DFT results

NaHgPS$_4$ (space group I$\bar{4}$); PET-OMat-S (machine-learned potential); formation energy -0.46 eV/atom
Tl$_4$InI$_5$ (space group Immm); r2SCAN+rVV10 (remark: doubtful); mean electron effective mass 0.29 m_e
Ti$_4$Si$_2$CN (space group P$\bar{3}$m1), neutral V$_\text{Ti}$ defect (next to 3 N), supercell size: 32 atoms; r2SCAN meta-GGA; mean outward shift of the defect site's first shell of neighbours 0.066 Å; largest shift of a host atom 0.135 Å
MgIn2 (space group Cm); HSE06 hybrid DFT (remark: doubtful: it includes the strain energy of another functional's geometry); formation energy -0.04 eV/atom
VCr, (010) film, about 10 Å thick ({110} on the underlying cubic axes), with Fe for the outermost Cr; GGA-PBEsol (remark: doubtful); height between the outermost atoms 8.433 Å
HfSTe (space group P$\bar{3}$m1), Bi$_\text{Te}$ defect, substitution level 1/8; HSE06+D3(BJ) (remark: doubtful); substitution energy 1.66 eV
titanium monotelluride (TiTe) (space group P4/nmm); MS-B86bl; density of states within about 0.2 eV of the Fermi level 0.649 states/eV per atom; mean Fermi velocity 2.346 10⁵ m/s
ScBiSb$_2$S$_3$Te$_3$ (space group Pm); HSE06+D3; energy of mixing from Bi2Sb2S3Te3 and Sc2Sb2S3Te3 in the Pm structure -10.80 meV/atom
PtInF$_6$ (space group C2/m), Ge$_\text{In}$ defect, substitution level 1/4; vdW-DF (remark: doubtful: it includes the strain energy of another functional's geometry); substitution energy 1.08 eV
beta-tungsten diphosphide, Ge$_\text{W}$ defect, substitution level 1/12; HSE06 hybrid DFT; density of states within about 0.4 eV of the Fermi level 0.182 states/eV per atom
(010) Sr$_2$Au$_3$Ag surface (space group Cm), film thickness 7.1 Å; MACE-MPA-0 (machine-learned potential); surface energy 0.63 J/m2
YScN2 (space group I41/amd); GGA-PBEsol; elastic constant C44 133.2 GPa; Poisson's ratio (Hill average) 0.206; longitudinal speed of sound in a polycrystal 8.390 km/s; transverse speed of sound in a polycrystal 5.104 km/s; elastic Debye temperature 718.1 K
(100) ScSeS surface (space group P$\bar{1}$), film thickness 3.7 Å; HSE12; calculated smallest direct gap 1.835 eV
Zr$_3$VTe$_8$ (space group R$\bar{3}$m); rVV10; elastic constant C13 15.73 GPa; elastic constant C33 37.59 GPa; elastic constant C44 4.02 GPa; largest spin moment on one atom 1.665 μB; Poisson's ratio (Hill average) 0.334
FeNi$_7$ (space group P$\bar{6}$m2), Ag$_\text{Ni}$ defect (site 1 of 4), 14.3% Ag-doped; GGA-PBEsol; lattice constant a 2.532 Å; lattice constant c 16.40 Å; mean distance from the doped site to its 12 nearest neighbours 2.640 Å; change in volume per atom 8.614 %
aluminum (Al) (space group I4/mmm); HISS; density of states within about 0.4 eV of the Fermi level 0.324 states/eV per atom
L12 TiIr3 (space group Pm-3m); r2SCAN meta-GGA; volume 14.3 Å³/atom; vs measured: volume = 14.21 Å³/atom (diffraction)
Hf4C2SiGe (space group P-6m2), (11-20) surface, 6.5 Å film; HSE06 hybrid DFT (remark: doubtful: it includes the strain energy of another functional's geometry); surface energy 2.31 J/m2
2H ε-gallium selenide, Na$_\text{Ga}$ defect (site 1 of 2), substitution level 1/16; HISS; calculated widest gap near the Fermi level 0.999 eV; calculated gap between filled and empty levels 0.999 eV; vs measured: undoped GaSe (2H epsilon layered hexagonal, P-6m2): band gap = 1.96 eV (300 K, photoconductivity spectroscopy)
magnesium silicide (Mg$_2$Si) (space group Fm$\bar{3}$m), Zr$_\text{Mg}$ defect, 6.25% Zr-doped; GGA-PBEsol (remark: doubtful: the moment doesn't fit the electron count, so bands are partly filled on this k-mesh); calculated widest gap near the Fermi level 0.280 eV; calculated gap between filled and empty levels 0.000 eV; vs measured: undoped Mg2Si (cubic, Fm-3m): band gap = 0.77 eV
Ga4Al4Te3Se5 (space group P3m1), Sb substituting for Se (site 2 of 5), 1 in 20; MS0 (remark: doubtful: it includes the strain energy of another functional's geometry); substitution energy 2.51 eV
(100) MnAu$_6$Ag$_2$ surface (space group C2/m), film thickness 8.6 Å; r2SCAN meta-GGA; net magnetic moment 0.52 μB/atom
Zr5CN4 (space group Immm), neutral Zr vacancy (site 3 of 3), 30-atom cell, from the pure elements; GGA-PBEsol; formation energy 4.96 eV
(010) Zn$_3$Se$_2$Te surface (space group Cc), film thickness 6.1 Å; GGA-PBEsol; surface energy 0.38 J/m2
In$_2$SnTe (space group I$\bar{4}$2d), Cd$_\text{In}$ defect, substitution level 1/16; HSE06 hybrid DFT (remark: doubtful: the moment doesn't fit the electron count, so bands are partly filled on this k-mesh); calculated gap between filled and empty levels 0.000 eV; net spin moment of the cell 0.750 μB; largest spin moment on one atom 0.109 μB
(11$\bar{2}$0) FePtPdNi surface (space group R3m), film thickness 4.0 Å; GGA-PBEsol; work function 4.79 eV
Cu$_4$Au$_4$In (space group Cm); PET-MAD-S 1.6 (machine-learned potential); shear modulus (Hill average) 26.14 GPa; Young's modulus (Hill average) 72.83 GPa; highest zone-centre vibration of the computed cell 176.3 cm⁻¹; Poisson's ratio (Hill average) 0.393; longitudinal speed of sound in a polycrystal 3.280 km/s; transverse speed of sound in a polycrystal 1.376 km/s
AuAgSn$_2$ (space group P2$_1$/m); HSEsol; density of states within about 0.2 eV of the Fermi level 0.369 states/eV per atom
La$_8$As$_3$Se$_5$ (space group R$\bar{3}$m), neutral V$_\text{Se}$ defect (site 1 of 3), supercell size: 32 atoms; r2SCAN meta-GGA; mean outward shift of the defect site's first shell of neighbours 0.004 Å; largest shift of a host atom 0.034 Å
Zr3ZnIn2 (space group P4/mmm), (110) surface, 6.5 Å film; r2SCAN meta-GGA; density of states within about 0.2 eV of the Fermi level 1.011 states/eV per atom
LaCu$_6$In$_6$ (space group C2/m), Mn$_\text{Cu}$ defect (site 1 of 2), substitution level 1/12; r2SCAN meta-GGA; substitution energy 0.08 eV
BaIrGa2 (space group R-3m), (11-20) surface, 4.3 Å film; GGA-PBEsol; work function 2.68 eV